First-principles data

## Sc4InAl2N7 in R-3m, at 4.5 GPa
r²SCAN results
mean atomic volume: 10.5 Å3/atom

## La3AsS in #11
PET-MAD-S 1.6 (machine-learned potential) results
E_f: -1.63 eV atom⁻¹

## TiCuB in P-3m1
r²SCAN-L results
E_f: -0.43 eV atom⁻¹

## CoRhMo2 in #123
HSE results
E_f: 0.12 eV atom⁻¹

## BiSn4As2 in #1
v2-sregTM results
calculated band gap: 0.00 eV

## ZrBaO3 in #140, under +2.25% shear between [100] and [001]
GGA-PBEsol results
calculated band gap: 3.21 eV
lab value: unstrained ZrBaO3 (Pm-3m): band gap = 4.93 eV (powder, diffuse reflectance)

## Ba2AuO2I in R-3m
GGA-PBEsol results
CBM effective mass: 0.59 m_0

## Cs2AuBi in Cmcm, +3% biaxial strain in the (100) plane
HSE results
calculated band gap: 1.11 eV

## Pt2PdSb2 in #166
r²SCAN results
unit cell dimension a: 4.028 angstrom
cell parameter along the c axis: 21.29 angstrom
crystallographic density D_x: 12.32 g cm⁻³
average nearest-neighbor distance: 2.653 angstrom
minimum first-shell distance around Sb: 2.620 angstrom
longest Sb bond length in the first coordination shell: 2.813 angstrom

## Co3Pt5 in Pmm2
EAM (force field) results
mean atomic volume: 13.6 Å3/atom

## MoAl2O6 in #162
PET-OMat-S+D3(BJ) (machine-learned potential) results
C44: 207.6 GPa
Poisson's ratio ν_H in the Hill approximation: 0.217
v_L (polycrystal): 9.713 km/s
shear sound speed (polycrystalline): 5.838 km/s
elastic-constant Debye temperature T_D: 911.1 K

## C16H8N2 in P-1, at 1 GPa
PET-OMat-S+D3(BJ) (machine-learned potential) results
remark: without LO-TO splitting
highest optical phonon frequency at Γ: 3166 cm^-1

## NbBi2KO6 in #146
MACE-MPA-0 (machine-learned potential) results
mean atomic volume: 16.7 Å3/atom

## CrSrF6 in #166
mBEEF results
E_f: -3.28 eV atom⁻¹

## Sn2Au2Mg2Sr in #166
r²SCAN results
unit cell dimension a: 4.656 angstrom
cell parameter along the c axis: 26.74 angstrom
crystallographic density D_x: 7.617 g cm⁻³
average nearest-neighbor distance: 2.883 angstrom

## Ni3CdO4 in #223
GGA-PBEsol results
electronic DOS in a window of about ±0.4 eV centered on the Fermi energy: 0.410 states/eV per atom

## HfZrTaS6 in R3
rev-vdW-DF2 results
E_f: -1.51 eV atom⁻¹

## Be3Cd5Se6Te2 in #160
PET-MAD-S 1.6 (machine-learned potential) results
bulk modulus: 49 GPa

## AlAgSe2 in #115, ε_biax = -3% in the (001) plane
HSE results
calculated band gap: 1.92 eV
lab value: unstrained AlAgSe2 (chalcopyrite, I-42d): band gap = 2.55 eV

## Pb2H3Cl in #164
r²SCAN results
absorption edge at α = 10 μm⁻¹: 2.199 eV
reflectance (589 nm): 36.80 %
index of refraction at 589 nm: 4.079
k at 589 nm: 0.132
index of refraction at 193 nm: 1.216
k at 193 nm: 2.212

## InLaH6 in #166
r²SCAN results
mean atomic volume: 10.9 Å3/atom

## MgAg2GeTe4 in Ama2
HSE results
crystallographic density D_x: 5.327 g cm⁻³
average nearest-neighbor distance: 2.667 angstrom
unit cell dimension a: 9.100 angstrom
lattice constant b: 9.062 angstrom
cell parameter along the c axis: 12.44 angstrom

## W4IrPt3 in Fmm2
SG4 results
E_f: -0.29 eV atom⁻¹

## Pd3CuSr2P4 in #115, ε_biax = +3% in the (001) plane
HSE results
calculated band gap: 0.00 eV

## C4H12Br4FeAs in #216, under +4.5% shear between [001] and [110]
HSE06+D3 results
average nearest-neighbor distance: 1.411 angstrom
minimum first-shell distance around Br: 2.340 angstrom
longest Br bond length in the first coordination shell: 2.348 angstrom

## Li2SiWO6 in R-3, R-3 order with 100% unlike pairs
revTPSS results
CBM effective mass: 1.18 m_0

## AgTi in #221
HSE results
net magnetic moment μ: 0.68 μ_B/atom

## AgTa3 in #223
AM05 results
mean atomic volume: 17.3 Å3/atom

## Ni2CoRu in #44, +1.5% [001] uniaxial strain
r²SCAN results
electronic DOS in a window of about ±0.2 eV centered on the Fermi energy: 0.909 states/eV per atom
average band velocity magnitude at E_F: 2.967 10⁵ m/s
degree of spin polarisation around E_F: -54.58 %
max. atomic spin moment m_s: 1.889 Bohr magnetons

## Co2MnSi in #225, cell parameters taken from MnRh2Si
GGA-PBEsol results
elastic-constant Debye temperature T_D: 428.4 K
lab value: unstrained Co2MnSi (Fm-3m): Debye temperature = 520 K (calorimetric, low-temperature specific heat)

## Ir3Co4 in Imm2
r²SCAN results
remark: not the ground state
mean atomic volume: 12.5 Å3/atom

## HfAg3F7 in #8
SevenNet-0 (machine-learned potential) results
lowest ω_opt(Γ) (< 0 if imaginary): 16.84 cm^-1